DFT results

Within DFT (PBEsol), Pb3SeTe2 (space group P-3m1, #164) is found to have an atomic volume of 31.7 Å3/atom. Within HSE06 hybrid DFT, a 2D slab of ScGe2SbS5 (uniaxial ε = -2% along the shortest lattice translation) (remark: doubtful) is found to have an IP of 6.79 eV. Within PW91, Ni6CoFe (space group P4/mmm, #123) is found to have a magnetic moment of 1.07 μ_B/atom. ZnSn3O4 (space group Pm-3m, #221) was studied in PBEsol+D3(BJ) (remark: doubtful: it includes the strain energy of another functional's geometry), where its ΔH_f equals -0.87 eV per atom. CsCl-type AlRu (biaxial ε_∥ = +0.75%, (111) plane) was studied in DFT (PBEsol), where its atomic volume equals 13.3 Å3/atom. As measured, unstrained AlRu (Pm-3m) has a volume of 13.39 Å³/atom (diffraction). Within vdW-DF-C09, D022 Al3Ta (remark: without LO-TO splitting) is found to have a highest phonon wavenumber at q = 0 (without LO–TO splitting) of 366 cm⁻¹. Within DFT (PBEsol), vacancy-ordered double perovskite SnRb2Cl6 (uniaxial strain ε = -1.5% along [110]) (remark: without LO-TO splitting) is found to have a highest phonon wavenumber at q = 0 (without LO–TO splitting) of 303 cm⁻¹. In the lab, SnRb2Cl6 (Fm-3m) shows a highest zone-centre phonon of 318 cm⁻¹ (at room temperature, by Raman spectroscopy, on small crystals). Within DFT (PBE), ScIn2Cu3O6 (space group C2/m, #12) (remark: doubtful) is found to have a m_h* (harmonic average over directions) of 3.640 m_0. Within GFN1-xTB (tight binding), GeSi3 (space group P-4m2, #115) is found to have an atomic volume of 22.6 Å3/atom. BPO4 (space group P1, #1) (biaxial ε_∥ = -1%, (001) plane) was studied in DFT (PBEsol), where its cell length a equals 4.415 Å, its lattice constant b equals 4.479 Å, its lattice parameter c equals 10.23 Å, its volumetric mass density equals 2.961 g cm⁻³, its average nearest-neighbor distance ⟨d_NN⟩ equals 1.461 Å and its d_min(O–first shell) equals 1.339 Å. Experiment gives BPO4 (tetragonal, I-4) a density of 2.804 g/cm³ (X-ray density, grown by chemical transport). Within DFT (PBE), CsCl-type ScCu is found to have an elastic stiffness constant C44 of 47.72 GPa, a free-carrier plasma energy averaged over all directions of 5.090 eV, a bulk resistivity × MFP, directional mean of 9.854 10⁻¹⁶ Ω m², a Hill-averaged Poisson ratio of 0.300, a v_L (polycrystal) of 5.234 km/s and an aggregate shear-wave velocity V_S of 2.799 km/s. Within DFT (PBE), Al2Sn (space group Immm, #71) is found to have an atomic volume of 20.8 Å3/atom. ZrNbPb2O6 (space group P4/mmm, #123) (biaxial ε_∥ = -4.5%, (001) plane) was studied in DFT (PBE), where its atomic volume equals 13.4 Å3/atom. Within DFT (PBE), delafossite AlCuO2 (space group R-3m, #166) is found to have an atomic volume of 10.3 Å3/atom. Experimentally, AlCuO2 (R-3m) has a volume of 10.04 Å³/atom (diffraction). W3MoO12 (space group Pmm2) (-1.6% biaxial strain in the (001) plane) was studied in DFT (PBEsol), where its lowest optical phonon frequency at Γ (imaginary shown as negative) equals -170.3 cm⁻¹. Within HSE06@PBE, wurtzite GaP (space group P63mc, #186) (biaxial ε_∥ = +3%, (11-20) plane) is found to have a calculated direct band gap of 2.019 eV. Experimentally, GaP (P63mc) has a band gap of 2.19 eV (nanostructure, film, 10 K, photoluminescence excitation).